Calculated properties

compound; space group; system; theory; result; experimental value
L10 CoPt; -; +2.4% [110] uniaxial strain; r²SCAN; "DOS near EF (about ±0.2 eV) 0.787 states/eV per atom; average vF 4.681 10⁵ m/s; spin polarisation near the Fermi level -64.01 %; largest local magnetic moment (spin contribution) 2.199 Bohr magnetons; strain energy 2.516 meV/atom; uniaxial normal stress (compression negative) -0.495 GPa"; CoPt (P4/mmm): ordered moment 1.7 μB (for Co, on a powder)
InB2AsSb2; P3m1; -; r²SCAN; DOS near EF (about ±0.2 eV) 0.255 states/eV per atom; -
ScNiGe; P-62m; -; r²SCAN+rVV10; DOS near EF (about ±0.2 eV) 0.557 states/eV per atom; -
TaPd; Pmma; -; r²SCAN; "DOS near EF (about ±0.2 eV) 0.938 states/eV per atom; average vF 3.725 10⁵ m/s"; -